Simulation summary

According to LDA, MoReSSe3 in P3m1 has a volume per atom of 18.6 Å³ per atom.

According to SCAN, the Ta-Nb-Co compound TaNbCo₄ in F-43m, No. 216 (FM ordering) has a DOS within ~0.2 eV of EF of 0.763 states/eV per atom, a spin polarization P close to the Fermi level of 23.08 % and a maximum atom-resolved spin moment of 1.378 μ_B.

According to GGA-PBE, a sheet of RuPO₃ has a DOS at the Fermi level of 0.381 states/eV per atom, a spin polarization P close to the Fermi level of -36.69 % and a maximum atom-resolved spin moment of 0.624 μ_B.

At the LAK level, HfTiSi₂ (hafnium titanium silicide) in P2₁/m, No. 11 shows a DOS within ~0.2 eV of EF of 0.237 states/eV per atom.

At the GGA-PBE level, platinum dialuminide in I4/mmm, No. 139 (biaxial ε∥ = -2%, (001) plane) shows a lowest Γ-point phonon frequency excluding acoustic modes (imaginary reported as negative) of 169.0 cm-1.

At the PBE+U level, PtFe₃Mn₄O₁₂ (platinum iron manganese oxide) in P-1, No. 2 shows a magnetic moment of 0.10 μB per atom.

At the GGA-PBE level, GaAs in F-43m (on the lattice of GaP) shows an average nearest-neighbour interatomic distance of 2.383 angstrom and an average distance from the As site to its 4 nearest neighbors of 2.383 angstrom.

According to GGA-PBE, marcasite-type RuAs2 in Pnnm has a volume per atom of 17.2 Å³ per atom. Experiment gives it a volume of 16.61 Å³/atom (diffraction).